Simulation summary

According to PBEsol, Cd4Se3Te (R-3m) has a theoretical band gap E_g of 0.00 eV.
At the LDA level, CuCOBr (Pmn2_1) (remark: without LO-TO splitting) shows an ω_max(Γ) of 2123 cm⁻¹.
According to PET-MAD-S 1.6 (machine-learned potential), CuInTe2 (R3m) has an average lattice thermal conductivity at 300 K of 3.688 W/m·K, a phonon thermal conductivity perpendicular to the c-axis at 300 K of 4.312 W/m·K, a κ_ph ∥ c at 300 K of 2.442 W/m·K and an average κ_L at 300 K (isotopically pure) of 3.709 W/m·K. In experiments on CuInTe2 (I-42d), the thermal conductivity is 6.12 W/(m K) (polycrystal, 295 K, laser flash). In experiments on CuInTe2 (chalcopyrite, I-42d), the thermal conductivity is 4.9 W/(m K) (300 K).
According to BLYP, Rb2SeCl4I2 (I4/mmm) has an enthalpy of formation of -0.99 eV per atom.
At the LDA level, SnKAs (R3m) (remark: doubtful) shows an effective mass of electrons of 0.08 m0.
According to HSE06, Hg4CdS2Se3 (R3m) has a theoretical E_g (direct) of 0.200 eV.
According to revTPSS, Zr2GeSi2 (C2/c) has an average DOS within approximately ±0.2 eV of the Fermi level of 0.327 states/eV per atom.
According to HSE06+D3(BJ), Nb3MoS8 (R3m) has an average volume per atom of 17.6 Å3/atom.
At the PBEsol level, GaAlPSb (Pmm2) shows a shear modulus (VRH average) of 37.23 GPa, a VRH Young's modulus of 94.05 GPa, an isotropic Poisson ratio (VRH) of 0.263, an estimated Vickers hardness (empirical correlation) of 5.621 GPa and an aggregate compressional wave velocity V_P of 5.216 km/s.
At the SevenNet-l3i5 (machine-learned potential) level, RbNa2CuO2 (I4/mmm) shows an average volume per atom of 17.9 Å3/atom.
At the PBEsol level, Mg4AuCu3 (P4/mmm) shows a lowest Γ-point phonon frequency excluding acoustic modes (imaginary reported as negative) of 44.82 cm⁻¹, a ρ_ph(300 K) in the ab plane of 5.332 μΩ-cm, a phonon-limited resistivity along the c axis at 300 K of 5.519 μΩ-cm, an electron-phonon coupling constant λ of 0.304 and a mean free path of electrons at 300 K of 18.16 nm.
At the TASK level, Ba2TlSbO6 (I4/m) shows a theoretical E_g (direct) of 1.274 eV.